wurtzite InP (space group P63mc) | HSE06@PBE | calculated E_gap 1.39 eV; vs measured: InP (P63mc): band gap 1.42 eV (nanostructure, 300 K, photoluminescence)
WRuSi (space group P-62m) | PET-OMat-S (machine-learned potential) | mean atomic volume 14.2 Å³ per atom
(010)-oriented In3Al2GaP3As3 surface (space group Cm), 12.3 Å thin film | PBEsol | E_surf 0.74 J m⁻²
L10 PdAu (space group P4/mmm) | r²SCAN | bulk elastic modulus 170 GPa
InGa7As7Se (space group P1), middle pair | PET-OMAD-S (machine-learned potential) | pair interaction energy (negative = attractive) 0.388 eV
lithium aluminum disulfide (LiAlS2) (space group R3m), (11-20) face, 11.3 Å thin film | SevenNet-0 (machine-learned potential) | E_surf 0.31 J m⁻²
PtNi6 (space group R-3m), Pd at the Ni position (site 3 of 3), dopant: Pd, 4.17% | PBEsol | lattice parameter along the a axis 2.559 Å | lattice constant c 42.50 Å | avg. dopant–NN distance (12 neighbors) 2.539 Å | lattice volume change on a per-atom basis 1.384 %
(10-11)-oriented ordered Ba0.2Sr0.8 surface (space group R-3m), 10.9 Å thin film | r²SCAN | work function 2.43 eV